Calculated properties

DFT-r2SCAN gives NbPt6Sn (space group P4/mmm) an energy of formation of -0.52 eV per atom.

MS0 gives K2NiH4 (space group I4/mmm) a density of states within about 0.2 eV of the Fermi level of 0.171 states/eV per atom.

DFT-PBEsol gives Ga2AlAs3 (space group I-4m2) (ε_biax = +1.2% in the (001) plane) (remark: without LO-TO splitting) a top optical phonon of 366 cm⁻¹.

Experiment gives Ca2IrO4 (P-62m) a volume of 11.70 Å³/atom (diffraction). DFT-PBEsol predicts that Ca2IrO4 (space group I4/mmm) has a volume of 12.5 Å³ per atom.

HISS gives Ca3ZnO (space group Pm-3m) a volume of 22.6 Å³ per atom.

DFT-PBEsol predicts that TaCoIr (space group Pmm2) has a volume of 13.8 Å³ per atom.

DFT-PBEsol gives ZrV3O6 (space group R-3) a calculated band gap of 1.00 eV.

DFT-PBEsol predicts that MgIn2SnO6 (space group P-6m2) has a volume of 12.7 Å³ per atom.

DFT-r2SCAN predicts that Mn16SiGe (space group C2/m) has a lattice constant a of 8.203 Å, a lattice constant b of 7.422 Å, a lattice constant c of 6.992 Å, a density of 8.448 g/cm³, a mean distance to the nearest neighbour of 2.366 Å and a β of the conventional cell of 115.2 °.

DFT-r2SCAN predicts that TiAlO3 (space group R-3) (ε_biax = +1.5% in the (0001) plane) has a calculated band gap of 0.00 eV.

DFT-r2SCAN gives Ir3B2 (space group Imma) (-0.5% [001] uniaxial strain) a density of states within about 0.2 eV of the Fermi level of 0.336 states/eV per atom, an energy relative to the unstrained cell of 0.454 meV/atom and a uniaxial stress, positive in tension of -2.297 GPa.

DFT-HSE06 gives Sc2Pd2Sn (space group P4/mbm) a density of states within about 0.2 eV of the Fermi level of 0.442 states/eV per atom.